Computed values

SrNb2O6 [C2/m] by DFT-HSE06 → calculated band gap 5.21 eV [experiment: SrNb2O6 (P21/c): band gap = 4.18 eV (powder, UV-vis diffuse reflectance absorption edge)]
CaAu8Al2 [C2/m] by DFT-r2SCAN → field gradient Vzz (Ca) -1.71 ×10²¹ V/m², field gradient's asymmetry (Ca) 0.18, quadrupole coupling size (Ca) 1.69 MHz, highest NQR line (Ca) 0.360 MHz, field gradient Vzz (Al) 1.06 ×10²¹ V/m², field gradient's asymmetry (Al) 0.94
La3BC2F2 [Pnma] by DFT-HSE06 → calculated band gap 0.00 eV
Na3MnTi2Se6 [P-1] by DFT-r2SCAN → nearest neighbours (Ti–Se) 2.55 Å, nearest neighbours (Mn–Se) 2.66 Å, nearest neighbours (Na–Se) 2.92 Å